Computed values

| formula | space group | system | functional | remark | result | experiment |
|---|---|---|---|---|---|---|
| Tl4H3F | I4/mmm, #139 | at the lattice parameters of K4H3F | r2SCAN+SOC | - | DOS near EF (about ±0.2 eV) 0.128 states/eV per atom | - |
| Ga2BiSb | P-4m2 | - | LAK | - | calculated band gap 0.00 eV | - |
| CrSi2 | Fddd, #70 | under biaxial strain of +3% in the (001) plane, other dimensions fixed | rev-vdW-DF2 | - | lowest q = 0 optical phonon frequency ν_opt (minus sign if imaginary) 159.8 cm-1 | - |
| ZnMg3S3Se | R3m, #160 | - | r2SCAN+D4 | - | calculated band gap 2.84 eV | - |
| Be2SnGeAs4 | I-4, #82 | - | GGA-PBEsol | without LO-TO splitting | highest optical phonon frequency at Γ 556 cm-1 | - |
| TaS2 | R-3m | - | r2SCAN+rVV10 | - | average volume per atom 19.9 Å3/atom | TaS2 (Fmm2): volume = 35.06 Å³/atom (diffraction) |
| Y4AuZn | P4/mmm, #123 | - | r²SCAN | - | lattice constant a 3.571 Å; lattice parameter c 12.65 Å; theoretical density 6.362 g/cm³; average nearest-neighbor distance 3.071 Å | - |
| InAl4GaN6 | Cm, #8 | - | r²SCAN | - | electron effective mass 0.28 m_e | - |
| H2Hg2O3 | P-3m1 | on the lattice of H2Cd2O3 | BEEF-vdW | - | lowest q = 0 optical phonon frequency ν_opt (minus sign if imaginary) -174.8 cm-1 | - |
| SnCd2SSe2 | P3m1, #156 | - | DFT-LDA | - | formation energy -0.50 eV per atom | - |
| Cu2GeS2Te | Imm2, #44 | +2% [010] uniaxial strain, lateral dimensions fixed | r2SCAN-L | - | calculated minimum direct energy gap 0.187 eV | - |
| Li2TaNbO6 | Amm2, #38 | under biaxial strain of +1% in the (001) plane, other dimensions fixed | vdW-DF2 | - | calculated minimum direct energy gap 3.028 eV | - |